## CuSiSO2 (space group Pmc21), at 2 GPa
r²SCAN+D3(BJ) results
remark: doubtful: the k-mesh, or the interpolation on it, may be too coarse
magnetization M: 0.08 μB/atom

## Mg<sub>6</sub>NbV<sub>2</sub>Pb<sub>3</sub> (space group C2/m)
r²SCAN+rVV10 results
magnetization M: 0.31 μB/atom

## NiAg (space group R-3m)
WC results
remark: doubtful
magnetization M: 0.26 μB/atom

## Hf4WCr (space group P4/mmm)
LAK results
magnetization M: 0.25 μB/atom

## CrPdFe<sub>2</sub>Ni<sub>2</sub> (space group Imm2)
HSE06 results
remark: not the ground state
magnetization M: 2.07 μB/atom

## Ruddlesden-Popper Sr<sub>3</sub>Fe<sub>2</sub>O<sub>6</sub>
r²SCAN+rVV10 results
remark: not the ground state
magnetization M: 0.85 μB/atom

## antiperovskite Mn<sub>3</sub>PtN (space group Pm-3m)
revTPSS results
remark: not the ground state
magnetization M: 1.98 μB/atom

## LaCo<sub>2</sub>Ga<sub>2</sub>B (space group P4/mmm)
r²SCAN-L results
magnetization M: 0.28 μB/atom

## inverse Heusler Mn2RuSn (space group F-43m), -1.5% biaxial strain in the (111) plane
r²SCAN+rVV10 results
magnetization M: 2.00 μB/atom

## Cu<sub>2</sub>MnTiS<sub>2</sub>Se<sub>2</sub> (space group Fmm2)
r²SCANh results
remark: not the ground state
magnetization M: 0.62 μB/atom

## HfNi<sub>3</sub> (space group Pm-3m), in the unit cell of HfIr<sub>3</sub>
revTPSS results
magnetization M: 0.00 μB/atom

## CaMnBr<sub>5</sub>Cl (space group P1)
r²SCANh results
magnetization M: 0.38 μB/atom

## inverse Heusler Fe<sub>2</sub>NiGa, in the unit cell of Fe<sub>2</sub>NiSi
HSE06 results
magnetization M: 1.40 μB/atom
expt.: unstrained Fe2NiGa (inverse Heusler, Hg2CuTi type, F-43m): saturation moment per atom = 1.222 μB (SQUID magnetometry)

## Zr2FeZn3 (space group R-3m)
LDA results
magnetization M: 0.00 μB/atom

## NiC<sub>2</sub>N<sub>2</sub>SeS (space group Cm), under uniaxial strain of -1.5% in the [010] direction
HSE06 results
magnetization M: 0.29 μB/atom

## HfMoSe4 (space group C2/m)
HISS results
magnetization M: 0.33 μB/atom

## MoF<sub>5</sub> (space group C2/c)
HSE06 results
magnetization M: 0.17 μB/atom

## MnFeB2 (space group Amm2), +4.5% biaxial strain in the (001) plane
PBEsol results
magnetization M: 0.77 μB/atom
expt.: unstrained MnFeB2 (alloy, Pnma): saturation moment per atom = 0.6816 μB (magnetometry)

## TiAs (space group P-6m2), biaxial ε<sub>∥</sub> = -1%, (0001) plane
LDA+SOC results
magnetization M: 0.27 μB/atom

## Mn<sub>2</sub>CdSi (space group P4/mmm)
LDA+SOC results
magnetization M: 1.07 μB/atom

## ordered FrMnBr<sub>2.5</sub>Cl<sub>0.5</sub> (space group Amm2)
HSE06 results
remark: not the ground state
magnetization M: 1.00 μB/atom

## Ba2GdTaO6 (space group Fm-3m)
PBEsol results
magnetization M: 0.70 μB/atom

## CrIrAu<sub>2</sub> (space group P4/mmm)
PBEsol+SOC results
magnetization M: 0.81 μB/atom

## Fe<sub>2</sub>Pd (space group Fd-3m)
optB86b-vdW results
magnetization M: 1.64 μB/atom

## Fe<sub>2</sub>Al<sub>3</sub> (space group P-3m1)
LDA (VWN) results
remark: not the ground state
magnetization M: 0.65 μB/atom

## RuNi<sub>4</sub> (space group R-3m)
r2SCAN results
remark: doubtful
magnetization M: 0.66 μB/atom

## Au<sub>2</sub>CrO<sub>2</sub> (space group P-3m1), +1% biaxial strain in (0001), no Poisson relaxation
HISS results
remark: doubtful: the k-mesh, or the interpolation on it, may be too coarse
magnetization M: 0.60 μB/atom

## BeMn<sub>3</sub>Te<sub>4</sub> (space group Cm)
HSEsol results
magnetization M: 0.00 μB/atom

## Mo<sub>3</sub>Co<sub>2</sub>Ni (space group P-6m2)
PBEsol results
magnetization M: 0.13 μB/atom

## TiNb<sub>2</sub>Mn<sub>3</sub> (space group P4/mmm)
r²SCAN+rVV10 results
magnetization M: 0.08 μB/atom

## Fe<sub>2</sub>IrZn (space group P4/mmm)
LDA results
magnetization M: 1.48 μB/atom

## Ti<sub>2</sub>PdAl<sub>3</sub> (space group R-3m)
PBEsol results
magnetization M: 0.14 μB/atom